Calculations on double perovskite Ba2ScNbO6 with DFT-PBE yield a static dielectric constant of 64.9. As measured, Ba2ScNbO6 (phase not stated) has a static permittivity of 35.7 (ceramic, microwave).

With DFT-PBE, we obtain for Au2 Ge1 Na2 Pb1 (Cm) a unit-cell edge length a of 10.87 Å, a unit-cell parameter b of 4.629 Å, a lattice parameter c of 7.606 Å, a volumetric mass density of 8.402 g/cm³, a mean nearest-neighbour distance of 2.812 Å and a conventional unit-cell parameter β of 132.0 deg.

Calculations on Ge1 O4 Ti1 (Cmmm) with GW (G₀W₀@PBE) yield a computed energy band gap of 2.88 eV.

With DFT (r2SCAN), we obtain for O6 Pb1 Ru2 Sr1 (I-42m) a mean density of states in a window of roughly ±0.2 eV centred on E_F of 0.285 states/eV per atom, a spin polarization ratio near the Fermi energy of -76.25 % and a largest local spin magnetic moment μ_spin of 1.424 μ_B.

With DFT-PBEsol, we obtain for delafossite YCuO2 (R-3m) (+1% uniaxial strain along [0001], other dimensions held) a computed E_g (direct) of 2.697 eV.

Calculations on PtPd2NiGe4 (Pm) (-1.5% biaxial strain in the (001) plane) with DFT-PBEsol yield a mean density of states in a window of roughly ±0.2 eV centred on E_F of 0.317 states/eV per atom, an E(ε) − E(0) of 4.613 meV per atom and a mean biaxial stress (tension positive) of -3.324 GPa.

With Stillinger-Weber (force field), we obtain for Zn5Se2Te3 (R3m) a C44 of 26.48 GPa.

Calculations on beta-tin elemental silicon with PET-OMAD-S (machine-learned potential) yield an average volume per atom of 15.0 A^3/atom. Measurements on Si (Fd-3m) find a volume of 20.02 Å³/atom (300 K, diffraction).